DFT results

Crystal & Symmetry & Case & Method & Atomic volume [Å³/atom] & expt. \\
\hline
gamma-Si$_3$N$_4$ & Fd$\bar{3}$m, cubic & - & DFT-PBE & 8 & Si3N4 (P63/m): volume = 10.40 Å³/atom (295 K, diffraction) \\
MoIrLi$_2$O$_6$ & R$\bar{3}$, rhombohedral & - & DFT-PBE & 10 & - \\
LaH$_2$F & P6/mmm, hexagonal & -3% uniaxial strain along [11-20] & WC & 17 & - \\
Pb$_6$S$_5$Te & P3m1, trigonal & - & DFT-PBEsol & 33 & - \\